## AuBiAs (P2_13, No. 198)
HSE06 hybrid DFT results
remark: without LO-TO splitting
top optical phonon: 180 cm-1

## Sr2SnAs2 (Immm, No. 71)
PET-OMAD-S (machine-learned potential) results
bulk modulus: 48 GPa

## ordered Ga0.625Al0.375As (R3m, No. 160), -1% uniaxial strain along [11-20]
DFT (PBEsol) results
mean electron mass: 0.05 m_e

## Mn2B (dimanganese boride) (I4/mcm, No. 140), +3% uniaxial strain along [100]
DFT (PBEsol) results
volume: 8.7 Å³/atom
measured: unstrained Mn2B (I4/mcm): volume = 9.29 Å³/atom (diffraction)